Calculated properties

## 4H-Ge, pressurized to 3 GPa
GFN1-xTB (tight binding) results
theoretical band gap: 0.00 eV

## SnGe3S2Se2 [Pm, monoclinic], +0.8% equibiaxial strain in (001)
rev-vdW-DF2 results
theoretical band gap: 0.83 eV

## AlBNP [P-6m2, hexagonal], -1.6% equibiaxial strain in (0001)
revPBE+D3 results
theoretical band gap: 0.61 eV

## TiReS4 [P-6m2]
LDA (VWN) results
theoretical band gap: 0.00 eV

## KSrCO3F [P-6m2], +2% biaxial strain in the (0001) plane
HSE06@PBE results
theoretical band gap: 5.75 eV
measured: unstrained KSrCO3F (P-6m2): optical gap 6.36 eV (single crystal, UV transmission cut-off wavelength)

## ZrTaNb2N4 [Pmm2, orthorhombic], +2.4% equibiaxial strain in (001)
DFT-r2SCAN results
theoretical band gap: 0.00 eV

## Ti2CS [P63/mmc, hexagonal], pressurized to 4 GPa
DFT-PBE results
theoretical band gap: 0.00 eV
measured: Ti2CS (MAX phase, P63/mmc) at ambient pressure: band gap 0 eV (a metal, no gap)

## ordered Cd0.5Zn0.5Te [P3m1, trigonal]
SCAN results
theoretical band gap: 1.06 eV

## ZnSiO3 [R32, rhombohedral]
GW (G0W0@PBE) results
theoretical band gap: 5.13 eV

## WMoSe3Te [P3m1, trigonal]
RPBE results
theoretical band gap: 0.33 eV

## Cu2FeH6 [Fm-3m, cubic]
DFT-PBEsol results
theoretical band gap: 0.00 eV

## HfMo2N3 [P63/mmc], +3% biaxial strain in the (11-20) plane
r2SCAN+rVV10 results
theoretical band gap: 0.00 eV